Calculated properties

O3-ScNaO₂
functional: DFT (r2SCAN)
calculated largest E_g near the Fermi energy: 4.621 eV
calculated gap between the highest occupied and lowest unoccupied levels: 4.621 eV

TiWSi₄ (titanium tungsten silicide) [F222, No. 22], (110) surface, 8.2 Å film
functional: rev-vdW-DF2
remark: doubtful: it includes the strain energy of another functional's geometry
γ_surf: 2.59 J m⁻²

Fe₂As (iron arsenide) [P4/nmm, No. 129], (001) surface, 11.6 Å film
functional: DFT (PBE)
electronic density of states near the Fermi level (within about 0.2 eV): 0.798 states/eV per atom
spin polarization near E_F: -43.38 %
max. atomic spin moment m_s: 2.439 μB

Ni₂TlS₂ (nickel thallium sulfide) [I4/mmm, No. 139]
functional: PET-MAD-S 1.6 (machine-learned potential)
atomic volume: 18.2 Å³/atom
experimental value: volume 18.36 Å³/atom (diffraction)

Zn₂HgS₂Se [Imm2, No. 44]
functional: PET-OMAD-S (machine-learned potential)
remark: without LO-TO splitting
highest phonon wavenumber at q = 0 (without LO–TO splitting): 312 cm-1

NaBiTeSe [P3m1], Co substituting for Na (5-fold site), 1 in 8
functional: DFT (PBE)
total spin magnetic moment of the cell: 2.002 μB
max. atomic spin moment m_s: 1.994 μB

cotunnite-type CaH₂ [Pnma, No. 62]
functional: AM05
remark: doubtful: it includes the strain energy of another functional's geometry
E_form: -0.54 eV per atom
experimental value: formation enthalpy -188.7 kJ/mol (orthorhombic, 298 K)

ordered In₀.₂Ga₀.₈P₀.₄As₀.₆ [R3m, No. 160]
functional: SevenNet-0+D3(BJ) (machine-learned potential)
bulk modulus: 67 GPa

(001)-oriented Al₄GeO₈ surface [C2/m, No. 12], 15.2 Å film
functional: DFT (PBE)
γ_surf: 1.40 J m⁻²

TaWMoP₃ (tantalum tungsten molybdenum phosphide) [Amm2, No. 38], neutral W-on-Mo antisite, 30-atom cell
functional: DFT (PBEsol)
average outward displacement of the defect's nearest neighbors: 0.002 Å
maximum host-atom displacement: 0.004 Å

TaTiSi₂ (tantalum titanium silicide) [Cmmm, No. 65], (100) surface, 7.1 Å film
functional: DFT (PBE)
remark: doubtful
electronic density of states near the Fermi level (within about 0.2 eV): 0.723 states/eV per atom

ordered Sn₁.₅Ge₁.₅N₄ [R3̄m, No. 166], neutral Li interstitial, 28-atom cell, from the pure elements
functional: TPSS
remark: doubtful: it includes the strain energy of another functional's geometry
formation energy E_f: 1.01 eV